## filled skutterudite Os<sub>4</sub>LaSb<sub>12</sub>
r2SCAN+D4 results
volume per atom: 23.9 A^3/atom

## BiKSe<sub>2</sub> (No. 166)
SCAN results
volume per atom: 30.2 A^3/atom
expt.: volume = 30.22 Å³/atom (298 K, diffraction)

## UO2 (Fm-3m)
rVV10 results
volume per atom: 13.7 A^3/atom
expt.: volume = 13.63 Å³/atom (diffraction)

## K3SmAs2S8 (C2/c)
HSE06+D3 results
volume per atom: 25.8 A^3/atom
expt.: volume = 27.49 Å³/atom (220 K, diffraction)

## defect chalcopyrite In<sub>2</sub>CdTe<sub>4</sub>
HSEsol results
volume per atom: 34.6 A^3/atom
expt.: volume = 34.10 Å³/atom (diffraction)

## A15 Nb<sub>3</sub>Ge
optB88-vdW results
volume per atom: 17.1 A^3/atom
expt.: volume = 17.25 Å³/atom (diffraction)

## malayaite (SnCaSiO<sub>5</sub>)
PBE+D3 results
volume per atom: 12.4 A^3/atom
expt.: volume = 12.16 Å³/atom (diffraction)

## NiAs-type SnPt
r2SCAN0 results
volume per atom: 19.8 A^3/atom
expt.: volume = 19.81 Å³/atom (diffraction)

## Ba<sub>3</sub>P<sub>3</sub>O<sub>10</sub>Cl (No. 29)
HSE06 results
volume per atom: 16.9 A^3/atom
expt.: volume = 16.64 Å³/atom (293 K, diffraction)

## CuF (F-43m)
r2SCAN results
volume per atom: 13.7 A^3/atom

## Th2Se5 (Pbcn)
r2SCAN-L results
volume per atom: 24.8 A^3/atom
expt.: volume = 24.07 Å³/atom (diffraction)

## perovskite TiEuO<sub>3</sub> (No. 221)
BEEF-vdW results
volume per atom: 12.3 A^3/atom
expt.: volume = 11.91 Å³/atom (diffraction)